{"formula": "Ni₂Pt₃Co₂", "sg": "R3m", "xc": "MACE-MPA-0 (machine-learned potential)", "volume [Å³/atom]": 13.4}
{"formula": "zincblende MgSe", "case": "+3.38% shear strain between [001] and [110]", "xc": "HSE06", "mean electron effective mass [m_e]": 0.20}
{"formula": "Bi2Ge3O9", "sg": "P63/m", "case": "-2.4% biaxial strain in the (11-20) plane", "xc": "rev-vdW-DF2", "calculated smallest direct gap [eV]": 2.929}
{"formula": "C₆Br₄O₆Ru₂", "sg": "C2/m", "case": "at 2 GPa", "xc": "CHGNet 0.3.0+D3(BJ) (machine-learned potential)", "volume [Å³/atom]": 16.6}
{"formula": "CdMn3Se2Te2", "sg": "R3m", "case": "at 0.5 GPa", "xc": "HISS", "remark": "not the ground state", "largest spin moment on one atom [μB]": 4.648}
{"formula": "Ti3MoSi4", "sg": "Pm", "case": "-1.5% biaxial strain in the (001) plane", "xc": "PBEsol", "calculated band gap [eV]": 0.00}
{"formula": "Co2AlSn", "sg": "I4/mmm", "xc": "r2SCAN", "density of states within about 0.4 eV of the Fermi level [states/eV per atom]": 0.296, "spin polarisation near the Fermi level [%]": 21.94, "largest spin moment on one atom [μB]": 0.829}
{"formula": "ordered Ba₀.₅Sr₀.₅ZrO₃", "sg": "R3m", "xc": "HSE06", "remark": "doubtful: the result may have an error that comes from the set-up or the analysis", "mean electron effective mass [m_e]": 0.59}
{"formula": "D019 SnTi₃", "case": "+2% biaxial strain in the (0001) plane, other dimensions held", "xc": "PBEsol", "energy relative to the unstrained cell [meV/atom]": 11.04, "mean in-plane stress, positive in tension [GPa]": 5.322}
{"formula": "Sr2Sc2O5", "sg": "P4/mmm", "case": "-2% uniaxial strain along [100]", "xc": "r2SCAN", "volume [Å³/atom]": 14.5}
{"formula": "ordered Hf₀.₇₅Zr₀.₂₅O₂", "sg": "P-4m2", "xc": "PBEsol", "volume [Å³/atom]": 10.9}
{"formula": "V₅S₄", "sg": "I4/m", "xc": "r2SCAN", "lattice constant a [Å]": 8.936, "lattice constant c [Å]": 3.167, "density [g/cm³]": 5.028, "mean distance to the nearest neighbour [Å]": 2.340, "shortest distance from V to its first shell of neighbours [Å]": 2.321, "longest distance from V to its first shell of neighbours [Å]": 2.616, "experiment": "a = 8.988, c = 3.224 Å (diffraction)"}
{"formula": "FeHfBC", "sg": "P4/nmm", "case": "+4.5% biaxial strain in the (001) plane, other dimensions held", "xc": "LDA", "remark": "not the ground state", "calculated band gap [eV]": 0.00}
{"formula": "ordered Ba₀.₅Ca₀.₅Cu₂O₃", "sg": "P2₁/m", "xc": "r2SCAN+rVV10", "formation energy [eV/atom]": -1.51}
{"formula": "Ni₄Pd₅", "sg": "C2/m", "xc": "PBEsol+DMFT", "calculated band gap [eV]": 0.00}
{"formula": "ordered PbS₀.₅Se₀.₂₅Te₀.₂₅", "sg": "R-3m", "case": "R-3m order with 20% unlike pairs", "xc": "SevenNet-0 (machine-learned potential)", "volume [Å³/atom]": 29.8}